First-principles data

Q: What does HISS give for InSScSe (space group R3m)?
A: The theoretical VBM–CBM gap is 0.71 eV.

Task: estimate the OFR2 result for CH4 (space group C2/c).
Answer: theoretical VBM–CBM gap 7.86 eV

Task: estimate the HSE06 hybrid DFT result for AsAuBa2 (space group Fm-3m).
Answer: theoretical VBM–CBM gap 0.94 eV

Q: What does optPBE-vdW give for CaTlSCl (space group R3m)?
A: The theoretical VBM–CBM gap is 2.58 eV.

Q: What does DD-r2SCANH give for Ca2VAsO7 (space group Cm) (+0.5% uniaxial strain along [100])?
A: The theoretical VBM–CBM gap is 6.98 eV.

Task: estimate the r2SCAN+SOC result for Ba3Lu4O9 (space group R32).
Answer: theoretical VBM–CBM gap 3.42 eV
As measured, Ba3Lu4O9 (R3) has a band gap of 5.64 eV (powder, diffuse reflectance).

Q: What does HSE06 hybrid DFT give for InGa4P5 (space group R3m) (+2% uniaxial strain along [0001])?
A: The theoretical VBM–CBM gap is 1.87 eV.

Task: estimate the HSE06 hybrid DFT result for Co5Mo (space group Cmmm) (with the lattice vectors of MoPd5) (remark: doubtful: the cell isn't fully relaxed).
Answer: theoretical VBM–CBM gap 0.00 eV

Q: What does MS2 give for Au3Ga (space group Pm-3m)?
A: The theoretical VBM–CBM gap is 0.00 eV.

Q: What does r2SCAN meta-GGA give for C2PtSc (space group P4/nmm)?
A: The theoretical VBM–CBM gap is 0.00 eV.

Q: What does HSE06 hybrid DFT give for Ba2N (space group P4/nmm) (on the lattice of Ba2O)?
A: The theoretical VBM–CBM gap is 0.00 eV.
Experiment gives unstrained Ba2N (R-3m) a band gap of 0 eV (metallic, no gap).

Task: estimate the HSE06 hybrid DFT result for GeS (space group P3m1).
Answer: theoretical VBM–CBM gap 1.10 eV
As measured, GeS (Pnma) has a band gap of 1.59 eV (single crystal, room-temperature absorption).

Q: What does SCAN0 give for Au2GaInS4 (space group I-4)?
A: The theoretical VBM–CBM gap is 1.41 eV.

Q: What does DD-RSH-CAM+SOC give for zinc-blende CdTe (space group F-43m)?
A: The theoretical VBM–CBM gap is 1.50 eV.
Experiment gives CdTe (F-43m) a band gap of 1.5 eV (bulk).

Task: estimate the HISS result for Ti4CN3 (space group P-3m1).
Answer: theoretical VBM–CBM gap 0.00 eV

Task: estimate the HISS result for GaSeH (space group P1).
Answer: theoretical VBM–CBM gap 2.80 eV

Task: estimate the HSE03+SOC result for Cu7Ru (space group Fm-3m).
Answer: theoretical VBM–CBM gap 0.00 eV

Task: estimate the r2SCAN meta-GGA result for B8CaNb2Zr (space group Immm).
Answer: theoretical VBM–CBM gap 0.00 eV

Task: estimate the r2SCAN+SOC result for LiAlSnS4 (space group I-4).
Answer: theoretical VBM–CBM gap 2.96 eV

Q: What does HSE06 hybrid DFT give for Ge2O7Y2 (space group C2/m) ((001)-plane biaxial strain: +2%)?
A: The theoretical VBM–CBM gap is 5.78 eV.

Q: What does HSE06 hybrid DFT give for Mo2Ta (space group P4/nmm)?
A: The theoretical VBM–CBM gap is 0.00 eV.

Q: What does M06-SX give for Ge9Si (space group R3m)?
A: The theoretical VBM–CBM gap is 0.93 eV.

Task: estimate the HSE06 hybrid DFT result for Au2In3Sn (space group R3m).
Answer: theoretical VBM–CBM gap 0.00 eV

Task: estimate the HSE06 hybrid DFT result for Al2SeSn (space group I-42d).
Answer: theoretical VBM–CBM gap 1.59 eV